alpha-AuO2F6, external pressure of 1 GPa / r2SCAN+D3(BJ) / cell volume per atom 12.5 A^3/atom [lab value: AuO2F6 (P-1) at ambient pressure: volume = 13.27 Å³/atom (diffraction)]
ScPdSi in P-62m, hexagonal / LDA / calculated Eg 0.00 eV [lab value: ScPdSi (Pnma): band gap = 0 eV (a metal, no gap)]
PbWF6 in P312, trigonal / r2SCAN+SOC / cell volume per atom 17.1 A^3/atom
NaNbO3 in P4mm, tetragonal / HSE06 / strong-absorption edge at α = 10 × 10⁴ cm⁻¹ 4.188 eV / reflectance (589 nm) 12.33 % / index of refraction at 589 nm 2.083 / imaginary part of the refractive index at 589 nm 0.000 / index of refraction at 193 nm 2.625 / imaginary part of the refractive index at 193 nm 1.307